| compound | symmetry | case | functional | remark | result | measured |
|---|---|---|---|---|---|---|
| Cd1 F2 | #62 | +2% biaxial strain in the (010) plane | r²SCAN | - | volume 12 Å³ per atom | unstrained Cd1 F2 (Fm-3m): volume 13.03 Å³/atom (diffraction) |
| Mn6O | P-31m | -2.25% uniaxial strain along [11-20], other dimensions held | r²SCAN | - | mean distance to the nearest neighbour 1.926 Å; shortest distance from O to its first shell of neighbours 1.915 Å; longest distance from O to its first shell of neighbours 1.934 Å | - |
| Au2AsPSe8 | P-4 | - | TM | doubtful: it relaxed to a cell whose proportions differ from the given one's by over 8% | hole mass (harmonic mean over directions) 0.526 m_e | - |
| Cd8 Mg2 S6 Se3 Te1 | #6 | - | PBEsol | - | mean electron effective mass 0.11 electron masses | - |
| Pd3In2Sn3 | R-3m | at 20 GPa | r²SCAN | - | change in volume -15.13 % | - |
| PtB2SiO6 | R-3 | - | PBEsol | - | calculated band gap 0.0 eV | - |
| C2H4N2Se2 | P21/c | - | MS1 | doubtful: it includes the strain energy of another functional's geometry | formation energy 0.1 eV per atom | - |
| Br1 In1 | #63 | -4.5% biaxial strain in the (010) plane | PET-OMAD-S+D3(BJ) (machine-learned potential) | - | lowest optical phonon at the zone centre (negative if imaginary) 28.93 cm⁻¹ | - |
| Ni4 Re1 Y1 | #216 | - | HSE06 | doubtful: it includes the strain energy of another functional's geometry | formation energy 0.0 eV per atom | - |
| Nb2 S1 Se1 Te2 | #156 | P3m1 order with 10% unlike pairs | optB88-vdW | doubtful: it includes the strain energy of another functional's geometry | energy relative to the P3m1 order with 0% unlike pairs -4.212 meV/atom | - |
| Pb1 Sn1 Te4 Zn2 | #160 | - | HSE06 | - | calculated band gap 0.0 eV | - |
| As3 Nb2 P3 Ta3 V1 | #5 | +4.5% uniaxial strain along [001], other dimensions held | r²SCAN | - | mean distance to the nearest neighbour 2.550 Å; shortest distance from As to its first shell of neighbours 2.578 Å; longest distance from As to its first shell of neighbours 2.705 Å | - |
| Ge2 Nb1 Si2 Ti1 | #5 | -1.6% uniaxial strain along [010] | r²SCAN | - | volume 15 Å³ per atom | - |
| C1 F3 I1 | #36 | - | RS-DDH | - | calculated band gap 6.8 eV | - |
| Bi2 Cl1 O4 Tm1 | #123 | - | PBEsol | - | density of states within about 0.2 eV of the Fermi level 0.773 states/eV per atom; spin polarisation near the Fermi level -100 %; largest spin moment on one atom 1.822 μB | - |
| C8 Cr1 Ta4 W1 Zr2 | #2 | +3% biaxial strain in the (001) plane | r²SCAN | - | net magnetic moment 0.1 μB per atom | - |
| Br2 Ge1 I1 | #12 | - | evGW0@r²SCAN | - | calculated band gap 5.0 eV | - |
| MoP2 | C2/m | -2.4% uniaxial strain along [001] | PET-OMat-S (machine-learned potential) | - | energy relative to the unstrained cell 6.313 meV/atom; uniaxial stress, positive in tension -5.426 GPa | - |
| Br1 Cl1 Sn1 | #65 | - | PET-MAD-S 1.6 (machine-learned potential) | - | lowest optical phonon at the zone centre (negative if imaginary) -33.56 cm⁻¹ | - |
| Al2 As1 B3 P4 | #160 | - | r²SCAN | - | formation energy -0.3 eV per atom | - |
| In1 S1 Sb1 Se2 | #156 | +1% uniaxial strain along [11-20] | rev-vdW-DF2 | - | hole mass (harmonic mean over directions) 0.452 m_e; median energy of the optical transitions 2.847 eV; energy relative to the unstrained cell 0.434 meV/atom; uniaxial stress, positive in tension 0.563 GPa | - |
| B20 MnGe | - | +1.5% uniaxial strain along [001] | PBEsol+DMFT | - | largest lasting moment of a d shell in the paramagnet 1.330 μB; largest instantaneous moment of a d shell 2.321 μB; mass enhancement of the quasiparticles 2.850 | - |
| ordered Cd0.8Zn0.2S | #160 | +0.8% biaxial strain in the (0001) plane | PET-MAD-S 1.6 (machine-learned potential) | - | energy relative to the unstrained cell 0.978 meV/atom; mean in-plane stress, positive in tension 0.788 GPa | - |
| ordered Fe5Sn0.5Ge0.5 | #12 | - | PBEsol+DMFT | - | largest lasting moment of a d shell in the paramagnet 2.323 μB; largest instantaneous moment of a d shell 2.604 μB | - |
| Ir1 Ru1 | #164 | - | r²SCAN | - | volume 14 Å³ per atom | - |
| Ru3Ga | Pm-3m | on the lattice of Fe3Ga | PBEsol | - | elastic constant C44 172.3 GPa; Poisson's ratio (Hill average) 0.396; longitudinal speed of sound in a polycrystal 7.139 km/s; transverse speed of sound in a polycrystal 2.957 km/s; elastic Debye temperature 439.3 K | - |
| As1 Rh1 S1 | #31 | - | r²SCAN | - | formation energy -0.7 eV per atom | - |
| C2H6Hg | #14 | - | r²SCAN+D3(BJ) | doubtful | mean electron effective mass 1.18 electron masses | - |
| ordered In0.25Ga0.75P | #156 | - | PBEsol | - | formation energy -0.3 eV per atom | - |
| B7 N4 P3 | #119 | - | TASK | doubtful | hole mass (harmonic mean over directions) 0.299 m_e | - |
| As1 Lu1 O4 | #88 | on the lattice of LuVO4 | HSE06 | - | mean distance to the nearest neighbour 1.805 Å; mean distance from the As site to its 4 nearest neighbours 1.703 Å | - |
| Ga2 Rh1 | #225 | - | LDA | - | density of states within about 0.2 eV of the Fermi level 0.472 states/eV per atom; mean Fermi velocity 8.416 10⁵ m/s; shear modulus (Hill average) 22.84 GPa; Young's modulus (Hill average) 64.94 GPa; elastic constant C11 160.5 GPa; elastic constant C12 126.5 GPa | - |